First-principles data

V4CaSr3O12 in I4/mmm, double counting: following, kelvin: 600 by PBEsol+DMFT at 600 K, paramagnetic => paramagnet's gap by DMFT 0.0 eV, mass enhancement by DMFT 1.6, electronic heat capacity coefficient γ by DMFT, per formula unit 32.7 mJ/(mol K²), paramagnet's largest lasting local moment along one axis by DMFT 0.4 μB, largest instantaneous local moment along one axis by DMFT 1.57 μB
NiCo3 in Pm-3m, double counting: fixed, kelvin: 600 by PBEsol+DMFT at 600 K with a fixed double counting, paramagnetic => paramagnet's gap by DMFT 0.0 eV, mass enhancement by DMFT 2.4, electronic heat capacity coefficient γ by DMFT, per formula unit 73.9 mJ/(mol K²), paramagnet's largest lasting local moment along one axis by DMFT 0.9 μB, largest instantaneous local moment along one axis by DMFT 1.65 μB
Co3Ni2Zn in P4/mmm, double counting: fixed, kelvin: 600 by PBEsol+DMFT at 600 K with a fixed double counting, paramagnetic => paramagnet's gap by DMFT 0.0 eV, mass enhancement by DMFT 2.2, electronic heat capacity coefficient γ by DMFT, per formula unit 61.4 mJ/(mol K²), paramagnet's largest lasting local moment along one axis by DMFT 0.9 μB, largest instantaneous local moment along one axis by DMFT 1.65 μB
TlNiCoSe2 in I-4m2, double counting: fixed, kelvin: 600 by PBEsol+DMFT at 600 K with a fixed double counting, paramagnetic => paramagnet's gap by DMFT 0.0 eV, mass enhancement by DMFT 2.2, electronic heat capacity coefficient γ by DMFT, per formula unit 31.3 mJ/(mol K²), paramagnet's largest lasting local moment along one axis by DMFT 1.2 μB, largest instantaneous local moment along one axis by DMFT 1.75 μB
CdI2-type vanadium diiodide in P-3m1, double counting: following, kelvin: 600 by PBEsol+DMFT at 600 K, paramagnetic => paramagnet's gap by DMFT 2.3 eV, paramagnet's largest lasting local moment along one axis by DMFT 3.0 μB, largest instantaneous local moment along one axis by DMFT 3.13 μB
LuMnCo4 in Cmmm, double counting: fixed, kelvin: 1200 by PBEsol+DMFT at 1200 K with a fixed double counting, paramagnetic => paramagnet's gap by DMFT 0.0 eV, paramagnet's largest lasting local moment along one axis by DMFT 3.1 μB, largest instantaneous local moment along one axis by DMFT 3.33 μB
L21 SnFeRu2, double counting: fixed, kelvin: 600 by PBEsol+DMFT at 600 K with a fixed double counting, paramagnetic => paramagnet's gap by DMFT 0.0 eV, paramagnet's largest lasting local moment along one axis by DMFT 2.8 μB, largest instantaneous local moment along one axis by DMFT 2.99 μB
CaYRu2O6 in Amm2, double counting: following, kelvin: 600 by PBEsol+DMFT at 600 K, paramagnetic => paramagnet's gap by DMFT 0.0 eV, mass enhancement by DMFT 2.7, electronic heat capacity coefficient γ by DMFT, per formula unit 53.8 mJ/(mol K²), paramagnet's largest lasting local moment along one axis by DMFT 1.1 μB, largest instantaneous local moment along one axis by DMFT 1.67 μB
Ti2NiS4 in C2/m by PBEsol+DMFT at 600 K with a fixed double counting, paramagnetic => paramagnet's gap by DMFT 0.0 eV, mass enhancement by DMFT 1.7, electronic heat capacity coefficient γ by DMFT, per formula unit 7.3 mJ/(mol K²), largest instantaneous local moment along one axis by DMFT 1.51 μB, paramagnet's largest lasting local moment along one axis by DMFT 0.3 μB
Ti5VSb2 in P-4m2, double counting: fixed, kelvin: 600 by PBEsol+DMFT at 600 K with a fixed double counting, paramagnetic => paramagnet's gap by DMFT 0.0 eV, mass enhancement by DMFT 1.4, electronic heat capacity coefficient γ by DMFT, per formula unit 51.0 mJ/(mol K²), paramagnet's largest lasting local moment along one axis by DMFT 1.0 μB, largest instantaneous local moment along one axis by DMFT 2.19 μB
lambda-manganese dioxide, u: 10.0, double counting: following, kelvin: 600 by PBEsol+DMFT at 600 K with U = 10 eV, paramagnetic => paramagnet's gap by DMFT 2.4 eV, paramagnet's largest lasting local moment along one axis by DMFT 3.0 μB, largest instantaneous local moment along one axis by DMFT 3.18 μB [measured: MnO2 (β, P42/mnm): band gap = 0.26 eV]
MnZrP in Pnma, double counting: fixed, kelvin: 600 by PBEsol+DMFT at 600 K with a fixed double counting, paramagnetic => paramagnet's gap by DMFT 0.0 eV, paramagnet's largest lasting local moment along one axis by DMFT 1.9 μB, largest instantaneous local moment along one axis by DMFT 2.61 μB
Zr2Fe in I4/mcm, double counting: fixed, kelvin: 600 by PBEsol+DMFT at 600 K with a fixed double counting, paramagnetic => paramagnet's gap by DMFT 0.0 eV, mass enhancement by DMFT 1.5, electronic heat capacity coefficient γ by DMFT, per formula unit 20.3 mJ/(mol K²), paramagnet's largest lasting local moment along one axis by DMFT 0.8 μB, largest instantaneous local moment along one axis by DMFT 1.95 μB [measured: Zr2Fe (I4/mcm): band gap = 0 eV (a metal, no gap)]
RhKO3 in Pm-3m, double counting: following, kelvin: 600 by PBEsol+DMFT at 600 K, paramagnetic => paramagnet's gap by DMFT 0.0 eV, mass enhancement by DMFT 1.4, electronic heat capacity coefficient γ by DMFT, per formula unit 29.6 mJ/(mol K²), paramagnet's largest lasting local moment along one axis by DMFT 0.6 μB, largest instantaneous local moment along one axis by DMFT 1.57 μB
Mn3CaC4 in P-43m, double counting: fixed, kelvin: 600 by PBEsol+DMFT at 600 K with a fixed double counting, paramagnetic => paramagnet's gap by DMFT 0.0 eV, mass enhancement by DMFT 2.1, electronic heat capacity coefficient γ by DMFT, per formula unit 69.3 mJ/(mol K²), paramagnet's largest lasting local moment along one axis by DMFT 1.0 μB, largest instantaneous local moment along one axis by DMFT 2.14 μB
Tl3VI6 in R3, u: 6.5, double counting: following, kelvin: 600 by PBEsol+DMFT at 600 K with U = 6.5 eV, paramagnetic => paramagnet's gap by DMFT 0.4 eV, paramagnet's largest lasting local moment along one axis by DMFT 2.2 μB, largest instantaneous local moment along one axis by DMFT 2.45 μB
calcium ferrate(IV) (CaFeO3) in R3, double counting: following, kelvin: 600 by PBEsol+DMFT at 600 K, paramagnetic => paramagnet's gap by DMFT 1.5 eV, paramagnet's largest lasting local moment along one axis by DMFT 4.6 μB, largest instantaneous local moment along one axis by DMFT 4.64 μB
ZnNi4 in I4/m, double counting: fixed, kelvin: 600 by PBEsol+DMFT at 600 K with a fixed double counting, paramagnetic => paramagnet's gap by DMFT 0.0 eV, mass enhancement by DMFT 1.9, electronic heat capacity coefficient γ by DMFT, per formula unit 52.5 mJ/(mol K²), paramagnet's largest lasting local moment along one axis by DMFT 0.2 μB, largest instantaneous local moment along one axis by DMFT 1.00 μB
AlNi16Co6Sc6 in Fm-3m, double counting: fixed, kelvin: 600 by PBEsol+DMFT at 600 K with a fixed double counting, paramagnetic => paramagnet's gap by DMFT 0.0 eV, mass enhancement by DMFT 2.0, electronic heat capacity coefficient γ by DMFT, per formula unit 171.0 mJ/(mol K²), paramagnet's largest lasting local moment along one axis by DMFT 0.8 μB, largest instantaneous local moment along one axis by DMFT 1.56 μB
hexagonal barium cobaltite, double counting: following, kelvin: 300 by PBEsol+DMFT at 300 K, paramagnetic => paramagnet's gap by DMFT 0.0 eV, mass enhancement by DMFT 2.7, electronic heat capacity coefficient γ by DMFT, per formula unit 54.7 mJ/(mol K²), paramagnet's largest lasting local moment along one axis by DMFT 0.7 μB, largest instantaneous local moment along one axis by DMFT 1.56 μB
FeSrSi in P4/nmm, double counting: fixed, kelvin: 600 by PBEsol+DMFT at 600 K with a fixed double counting, paramagnetic => paramagnet's gap by DMFT 0.0 eV, mass enhancement by DMFT 1.9, electronic heat capacity coefficient γ by DMFT, per formula unit 11.2 mJ/(mol K²), paramagnet's largest lasting local moment along one axis by DMFT 1.0 μB, largest instantaneous local moment along one axis by DMFT 2.01 μB
Mo2Co3Si in P63/mmc, double counting: fixed, kelvin: 600 by PBEsol+DMFT at 600 K with a fixed double counting, paramagnetic => paramagnet's gap by DMFT 0.0 eV, mass enhancement by DMFT 1.3, electronic heat capacity coefficient γ by DMFT, per formula unit 27.7 mJ/(mol K²), paramagnet's largest lasting local moment along one axis by DMFT 0.2 μB, largest instantaneous local moment along one axis by DMFT 1.78 μB
Co2TiSc in Fm-3m, double counting: fixed, kelvin: 600 by PBEsol+DMFT at 600 K with a fixed double counting, paramagnetic => paramagnet's gap by DMFT 0.0 eV, mass enhancement by DMFT 1.6, electronic heat capacity coefficient γ by DMFT, per formula unit 18.2 mJ/(mol K²), paramagnet's largest lasting local moment along one axis by DMFT 0.4 μB, largest instantaneous local moment along one axis by DMFT 1.62 μB
ordered Cs0.5Na0.5MnAs in P4mm, double counting: following, kelvin: 600 by PBEsol+DMFT at 600 K, paramagnetic => paramagnet's gap by DMFT 0.0 eV, paramagnet's largest lasting local moment along one axis by DMFT 4.58 μB, largest instantaneous local moment along one axis by DMFT 4.63 μB
CoF3 in I4/mcm, double counting: following, kelvin: 600 by PBEsol+DMFT at 600 K, paramagnetic => paramagnet's gap by DMFT 3.9 eV, paramagnet's largest lasting local moment along one axis by DMFT 3.8 μB, largest instantaneous local moment along one axis by DMFT 3.82 μB
CoSrN in Cmcm, j: 0.6, double counting: following, kelvin: 600 by PBEsol+DMFT at 600 K with J = 0.6 eV, paramagnetic => paramagnet's gap by DMFT 0.0 eV, mass enhancement by DMFT 2.8, electronic heat capacity coefficient γ by DMFT, per formula unit 23.4 mJ/(mol K²), paramagnet's largest lasting local moment along one axis by DMFT 0.9 μB, largest instantaneous local moment along one axis by DMFT 1.59 μB
V4La3CaO12 in P-42m, double counting: following, kelvin: 600 by PBEsol+DMFT at 600 K, paramagnetic => paramagnet's gap by DMFT 0.0 eV, mass enhancement by DMFT 4.5, electronic heat capacity coefficient γ by DMFT, per formula unit 196.9 mJ/(mol K²), paramagnet's largest lasting local moment along one axis by DMFT 1.5 μB, largest instantaneous local moment along one axis by DMFT 1.95 μB
Co2LiO4 in Fd-3m, j: 0.65, double counting: following, kelvin: 600 by PBEsol+DMFT at 600 K with J = 0.65 eV, paramagnetic => paramagnet's gap by DMFT 0.0 eV, mass enhancement by DMFT 1.7, electronic heat capacity coefficient γ by DMFT, per formula unit 35.1 mJ/(mol K²), paramagnet's largest lasting local moment along one axis by DMFT 0.4 μB, largest instantaneous local moment along one axis by DMFT 1.29 μB
Au5Mn2 in C2/m by PBEsol+DMFT at 600 K with a fixed double counting, paramagnetic => paramagnet's gap by DMFT 0.0 eV, largest instantaneous local moment along one axis by DMFT 4.03 μB, paramagnet's largest lasting local moment along one axis by DMFT 3.9 μB
Mn2Co4GaAs in P4/mmm, double counting: fixed, kelvin: 600 by PBEsol+DMFT at 600 K with a fixed double counting, paramagnetic => paramagnet's gap by DMFT 0.0 eV, paramagnet's largest lasting local moment along one axis by DMFT 3.4 μB, largest instantaneous local moment along one axis by DMFT 3.60 μB
Fe4KSb12 skutterudite, double counting: fixed, kelvin: 600 by PBEsol+DMFT at 600 K with a fixed double counting, paramagnetic => paramagnet's gap by DMFT 0.0 eV, mass enhancement by DMFT 1.8, electronic heat capacity coefficient γ by DMFT, per formula unit 160.2 mJ/(mol K²), paramagnet's largest lasting local moment along one axis by DMFT 0.9 μB, largest instantaneous local moment along one axis by DMFT 1.83 μB
FeNa2O3 in C2/m, double counting: following, kelvin: 600 by PBEsol+DMFT at 600 K with no U on the anions, paramagnetic => paramagnet's gap by DMFT 0.7 eV, paramagnet's largest lasting local moment along one axis by DMFT 3.7 μB, largest instantaneous local moment along one axis by DMFT 3.86 μB